Computed values

r2SCAN predicts that orthorhombic LaRu₂RhB₂ (No. 65) has an atomic volume of 14 Å³ per atom.
PBEsol predicts that Al8Ti3N12 (P31m) has an atomic volume of 11 Å³ per atom.
r2SCAN predicts that orthorhombic silicon carbide (SiC) (No. 31) has an atomic volume of 10 Å³ per atom. Measurements on SiC (R3m) find a volume of 10.33 Å³/atom (diffraction).
r2SCAN predicts that double perovskite Ba₂CoReO₆ has an atomic volume of 13 Å³ per atom.
r2SCANh predicts that orthorhombic InGa₂N₃ (No. 36) has an atomic volume of 13 Å³ per atom.
r2SCAN predicts that triclinic Zr₈Tc (No. 2) (nonmagnetic calculation) has an atomic volume of 22 Å³ per atom.
r2SCANh gives trigonal Ba₃Nb₆Si₄O₂₆ (No. 157) an atomic volume of 14 Å³ per atom. In the lab, Ba3Nb6Si4O26 (P-62m) shows a volume of 14.04 Å³/atom (diffraction).
r2SCAN gives hexagonal Ca₂Rh₃In (No. 194) an atomic volume of 19 Å³ per atom.